DFT results

At the rVV10 level, monoclinic BrISn in #12 shows a softest optical mode frequency at q = 0 (negative if unstable) of 27.07 1/cm. According to DFT-LDA, rhombohedral Sb2Se2Te in #166 (-1% uniaxial strain along [0001]) has a ΔE vs. the undeformed cell of 0.404 meV atom⁻¹ and a uniaxial tensile stress (negative in compression) of -0.453 GPa. According to r2SCAN meta-GGA, rhombohedral Ag3Na3Sb2 in #166 has an average κ_L at 300 K of 0.578 W/(m·K), an in-plane (⊥ c) lattice thermal conductivity at 300 K of 0.649 W/(m·K), a κ_ph ∥ c at 300 K of 0.434 W/(m·K) and a mean κ_lat of the monoisotopic crystal at T = 300 K of 0.578 W/(m·K). According to PET-MAD-S 1.6 (machine-learned potential), kotulskite (PdTe) (-1.2% biaxial strain in the (10-10) plane) has an atomic volume of 21.7 A^3/atom. When unstrained PdTe (P63/mmc) is measured, the volume is 21.17 Å³/atom (diffraction).